Computed values

## delta-AsNaSe2, at the r2SCAN+rVV10 geometry
CAM-B3LYP results
calculated least direct gap: 4.10 eV
expt.: AsNaSe2 (Pc): band gap = 1.75 eV (powder, optical absorption edge)

## monoclinic BiO8Se2V (space group P21/c)
r²SCANh results
calculated least direct gap: 3.56 eV

## Rb2TeI6 (space group Fm-3m), on the r2SCAN+rVV10 structure
G0W0 from HSE06 results
calculated least direct gap: 2.86 eV

## NbI5 (space group P-1)
BLYP results
remark: it relaxed far from the starting structure
calculated least direct gap: 1.03 eV